First-principles data

At the GW (G0W0@PBE) level, MgCdZnO3 in P3m1 (+3% uniaxial strain along [0001]) shows a calculated minimum direct band gap of 1.049 eV.
Experiment gives BN (hexagonal (layered), P63/mmc) a smallest direct gap of 6.42 eV (film, 300 K, photocurrent excitation spectroscopy). At the GW (G0W0@PBE) level, h-boron nitride in P6_3/mmc shows a calculated minimum direct band gap of 4.955 eV.
At the PBE0@PBE level, AlB3N4 in P-4m2 (under biaxial strain of +3% in the (110) plane) shows a calculated minimum direct band gap of 5.553 eV.
According to r²SCAN, 2H-silver cobaltite in P6_3/mmc has a calculated minimum direct band gap of 1.320 eV.
At the SCAN level, a two-dimensional structure of HfSSe shows a calculated minimum direct band gap of 1.004 eV.
At the GW (G0W0@PBE) level, HfTiO4 (hafnium titanate) in P-4m2 (in the unit cell of HfZrO4) shows a calculated minimum direct band gap of 3.666 eV.
When CuScO2 (3-layer polytype, R-3m) is measured, the optical gap is 3.88 eV (powder, UV-vis absorption spectra). At the LDA level, hexagonal delafossite copper scandium oxide shows a calculated minimum direct band gap of 2.344 eV.
At the PBE0@PBE level, Ca2AlBiO6 in Fm-3m (under 6 GPa pressure) shows a calculated minimum direct band gap of 3.482 eV.
According to GGA-PBEsol, BeS in Fm-3m has a calculated minimum direct band gap of 4.298 eV.
At the GW (G0W0@PBE) level, HfSn2SiO8 in C2/m shows a calculated minimum direct band gap of 3.723 eV.
At the LDA level, PbSnZr2O6 in P4/mmm shows a calculated minimum direct band gap of 1.986 eV.
At the GGA-PBE level, a two-dimensional structure of HfSn2S6 shows a calculated minimum direct band gap of 1.499 eV.